LaRu4B4 (P42/n): theory against experiment

Lattice constant c. Measurements give 4.012 Å (NdCo4B4 type). Calculations give 3.99 Å with DFT (r2SCAN).

Lattice constant a. In the lab it is 7.541 Å (diffraction). Calculations give 7.562 Å with DFT (r2SCAN).

Volume. In the lab it is 12.68 Å³/atom (diffraction). Calculations give 12.67 Å³/atom with DFT (r2SCAN) and 12.8 Å³/atom with DFT (PBE).